Computed values

Calculations on Mg3Hg3Se4Te2 (P3m1) (at 3 GPa) with HSE06 yield a calculated band gap E_g of 0.45 eV.
Calculations on ordered Hg0.2Mg0.4Zn0.4S0.2Te0.8 (P1, No. 1) with SevenNet-0 (machine-learned potential) yield a frequency of the lowest Γ-point optical mode (negative values denote imaginary frequencies) of 28.19 cm-1.
With HSE06, we obtain for PbCd6S7 (R3m, No. 160) a calculated direct band gap of 2.227 eV.
With MACE-MPA-0 (machine-learned potential), we obtain for Zr6PtAl2 (P-62m, No. 189) a bulk modulus K of 115 GPa.
Calculations on C8H10ClN3O (P-1, No. 2) (P = 0.5 GPa) with r2SCAN+D3(BJ) (remark: without LO-TO splitting) yield a top zone-centre optical mode of 3594 cm-1.
Calculations on BaLaPd2As2 (P-3m1) with LDA (remark: doubtful: it includes the strain energy of another functional's geometry) yield a formation energy per atom of -1.12 eV/atom.
With r2SCAN, we obtain for BaSrZrS4 (P21/m, No. 11) an orientationally averaged effective hole mass (harmonic average) of 1.418 m_0.
With r2SCAN+D3(BJ), we obtain for C3H3N7S3 (P-1) a calculated direct band gap of 1.018 eV.
Calculations on LiSr2AuO4 (P4/mmm) (-2% biaxial strain in the (001) plane) with HSE06 yield a lattice constant a of 5.594 Å, a lattice parameter c of 3.451 Å, a mass per unit volume of 6.812 g/cm3, an average nearest-neighbour interatomic distance of 2.136 Å, a d_min(Li–first shell) of 1.971 Å and a longest center-to-vertex distance in the Li coordination polyhedron of 1.971 Å.
Calculations on Ti3AuIn2 (P4/mmm, No. 123) with PBEsol yield a bulk modulus K of 121 GPa.
With PBEsol, we obtain for Ga2SiO5 (Pnma, No. 62) (P = 6 GPa) an orientationally averaged effective hole mass (harmonic average) of 3.131 m_0.
Calculations on AgGaSe2 (Aem2, No. 39) with HSE06 yield a calculated band gap E_g of 0.44 eV. In the lab, AgGaSe2 (I-42d) shows a band gap of 1.8 eV (powder, optical band gap).
With r2SCAN, we obtain for Cs2BaSn2Te4 (C2/m) a calculated direct band gap of 0.958 eV.
With vdW-DF-cx, we obtain for Ba6MgAg (I4/mmm, No. 139) a DOS near E_F (about ±0.2 eV) of 1.295 states/eV per atom.
With r2SCAN+rVV10, we obtain for U2N3I3 (Pm, No. 6) (remark: doubtful) a DOS near E_F (about ±0.2 eV) of 0.429 states/eV per atom and a spin polarization P close to the Fermi level of 58.21 %.
Calculations on NaAlSiSe4 (I-4, No. 82) with rSCAN yield a formation energy per atom of -0.92 eV/atom.